Computed values

| formula | symmetry | system | functional | result | lab value |
|---|---|---|---|---|---|
| Al4TaNb3O16 | Immm | Ge_Al center (site 1 of 2), 1 out of 4 | DFT (PBE) | total magnetization of the cell 0.972 μ_B; highest spin moment of any atom 0.489 μ_B | - |
| Cs2AgBiBr6 | P4/mmm | - | PET-OMAD-S (machine-learned potential) | V/N 36.3 A^3/atom | - |
| rock-salt NaCl | Fm-3m | (110) surface, 9.9 Å film | HSEsol | theoretical E_gap 5.58 eV | bulk NaCl (Fm-3m): band gap = 8.8 eV (single crystal, approximate, from Wannier-Mott exciton series limit) |
| CdI2 | R3m | ultrathin sheet, 2-layer slab | PBE+D3(BJ) | energy of cleavage 0.22 J m-2 | - |
| WMo2S6 | - | sheet | DFT (PBE) | lattice parameter a 5.518 Å; nearest-neighbor distance averaged over all atoms 2.414 Å; thickness d from the bottommost to the topmost atom 3.130 Å; average nearest-neighbor distance around Mo (CN = 6) 2.416 Å | - |
| GeSi5N8 | R-3m | neutral N_i center, supercell of 28 atoms | DFT (PBEsol) | maximum host-atom displacement 0.504 Å | - |
| RuNiSi4 | P4/mmm | (101) surface, 9.6 Å film | DFT (PBE) | WF 4.99 eV | - |
| W3MoS8 | Pmm2 | - | TPSS | theoretical largest eigenvalue gap in the neighborhood of the Fermi level 0.927 eV; theoretical energy gap between occupied and unoccupied states 0.927 eV | Mo0.25W0.75S2 (alloy, P63/mmc): optical gap = 1.9 eV (1 layer, reflectance contrast at room temperature) |